Calculated properties

crystal, space group, system, functional, remark, result, measured
Ga2AlB3N6, #146, at 6 GPa, r2SCAN+rVV10, -, effective mass of electrons 0.37 mₑ, -
B2 ScAl, Pm-3m, "+4.5% biaxial strain in the (111) plane, other dimensions held", GGA-PBEsol, -, mean NN distance 2.897 Å; min. Sc–1NN distance 2.897 Å; first-shell Sc bond distance (max.) 3.013 Å, -
monoclinic ZrO2, -, -, GLLB-SC, -, calculated E_gap 6.66 eV, band gap 5.5 eV
Pt4GeSi3, Pm, "+1% biaxial strain in the (010) plane, other dimensions held", PBE+rVV10L, -, mean density of states in a window of roughly ±0.2 eV centred on EF 0.240 states/eV per atom, -
rock-salt SiC, #225, -, GGA-PBEsol, -, formation energy 0.38 eV atom⁻¹, "SiC (cubic, F-43m): formation enthalpy -66.9 kJ/mol (298 K)"
In3Ga5N8, #6, -, GGA-PBEsol, -, effective mass of electrons 0.10 mₑ, -
Cu2MgSnSe4, #121, keeping the Cu2CdSnSe4 lattice, GGA-PBEsol, -, mean NN distance 2.454 Å; mean distance between the magnesium site and the 4 closest atoms 2.601 Å, -
Ga2AlAs3, Imm2, -0.8% biaxial strain in the (001) plane, PET-OMat-S (machine-learned potential), without LO-TO splitting, highest Γ-point phonon frequency 350 cm^-1, -
CuAu-ordered InGaSb2, -, +1.2% strain applied along the [100] axis, GGA-PBE, -, "strain energy 0.835 meV per atom; σ (uniaxial, tension positive) 0.684 GPa", -
BaHfS3, #99, keeping the SrHfS3 lattice, HSE06@PBE, -, calculated E_gap 1.51 eV, -
AuGaH4, #65, -, r2SCAN+rVV10, -, mean density of states in a window of roughly ±0.2 eV centred on EF 0.019 states/eV per atom, -
LaAlO3, #140, ε_biax = +2% in the (001) plane, GGA-PBE, -, lattice constant a 5.495 Å; c lattice constant 7.560 Å; density 6.223 g/cm³; mean NN distance 2.046 Å; min. Al–1NN distance 1.890 Å; first-shell Al bond distance (max.) 1.960 Å, "unstrained LaAlO3 (pseudocubic perovskite, R-3c): density 6.51 g/cm³ (single crystal, 298 K)"